First-principles data

crystal; space group; system; expt.; theory; remark; calculated smallest direct gap [eV]
SnBiSbTe4; R3m; two-dimensional structure, 1 layer; -; LDA; -; 0.858
(010)-oriented Si2N2O surface; Cmc21; 5.5 Å film; -; HSE06@PBE; -; 4.162
α-SnS; Pnma; sheet, 2 layers; bulk SnS (orthorhombic, Pnma): smallest direct gap = 1.3 eV; rev-vdW-DF2; doubtful; 1.409
(100)-oriented GeSiO4 surface; Pmn21; 8.3 Å film; -; LAK; -; 1.919
rhombohedral Bi2Se3; R-3m; two-dimensional structure, 3 layers; Bi2Se3 (tetradymite-type layered, R-3m): optical gap = 0.58 eV (few layers, film, 4 layers, optical absorption); LDA; -; 0.376
Si3GeSn2; I-4m2; -; -; PW91; -; 0.321
(100)-oriented InGaAl2N4 surface; I-4; 9.2 Å film; -; HSE06@PBE; -; 1.434
MoSeTe; P-3m1; sheet, 4 layers; -; PBE0@PBE; -; 2.511
In3GaTe2Se2; C2; -; -; HSE06; -; 0.719
alpha-quartz SiO2; P3221; (0001) surface, 10.9 Å film; bulk SiO2 (P42/mnm): optical gap = 8.75 eV (single crystal, 290 K, optical absorption threshold); PBEsol; -; 3.764
Ga2AlSb3; Imm2; (100) surface, 4.3 Å film; -; r²SCAN; -; 1.608
Ca2SbCl; P3m1; -; -; HSE06@PBE; -; 1.935
(11-20)-oriented BaCd2CTe surface; P3m1; 8.8 Å film; -; HSE06; -; 1.200
Cu2WS2Se2; Fmm2; sheet, 2 layers; -; rSCAN; -; 1.609
BN; -; film with its surfaces parallel to the (110) planes, about 9 Å thick; -; PBE; -; 2.698
BaAg2SnSe4; I222; -; -; r²SCAN; -; 0.660
AlAs; -; film with its surfaces parallel to the (10-10) planes, about 14 Å thick, with P for the outermost As; -; PBEsol+D3; -; 1.639
Y2O3; -; film with its surfaces parallel to the (100) planes, about 11 Å thick; -; r²SCAN; -; 4.080
zincblende CdSe; F-43m; -; band gap = 1.7 eV (sphalerite, 300 K, direct); HSE06@PBE; -; 1.321
Al2CS; R3m; -; -; r²SCAN; -; 2.179
Hg2SiO4; Fddd; -; -; HSE06@PBE; -; 2.905
(11-20)-oriented PbZnS2 surface; R3m; 7.8 Å film; -; HSE06@PBE; -; 2.733
(101)-oriented bct C surface; I4/mmm; 6.5 Å film, hydrogen-capped; bulk C (diamond, Fd-3m): smallest direct gap = 7.12 eV (single crystal, 133 K, reflectance); r²SCAN+D4; -; 3.840
Hf2ZrTiS8; P2/m; two-dimensional structure, 2 layers; -; vdW-DF-C09; -; 0.630